First-principles data

r²SCANh predicts that rubidium carbonate (Rb<sub>2</sub>CO<sub>3</sub>) (P2<sub>1</sub>/c, no. 14) has a theoretical E<sub>g</sub>^dir of 5.03 eV.

B3LYP gives AsI3 (R-3) (remark: it relaxed far from the starting structure) a theoretical E<sub>g</sub>^dir of 3.68 eV.

QSGW gives defect chalcopyrite zinc gallium selenide (I-4, no. 82) (based on the r2SCAN crystal structure) a theoretical E<sub>g</sub>^dir of 3.35 eV. Experiment gives it a band gap of 2.2 eV (defect chalcopyrite, 298 K, approximate).

PBE0 predicts that tetragonal iron telluride (P4/nmm, no. 129) has a theoretical E<sub>g</sub>^dir of 2.94 eV.

HSE06 gives strontium indate (SrIn<sub>2</sub>O<sub>4</sub>) (Pnma, no. 62) a theoretical E<sub>g</sub>^dir of 3.58 eV. Experiment gives it an optical gap of 3.8 eV (from a Tauc plot, at an unstated temperature, by diffuse reflectance, on a powder).

MS2 predicts that 2D layered perovskite cesium antimony iodide has a theoretical E<sub>g</sub>^dir of 1.57 eV.

PBE0 gives BaCuSeF (P4/nmm, no. 129) (based on the r2SCAN crystal structure) a theoretical E<sub>g</sub>^dir of 3.24 eV. Experimentally, BaCuSeF (P4/nmm) has a band gap of 3.0 eV (298 K, bulk sample, undoped).

revPBE+D3 gives zircon-type lutetium orthovanadate a theoretical E<sub>g</sub>^dir of 2.93 eV. As measured, it has a band gap of 3.76 eV (optical absorption).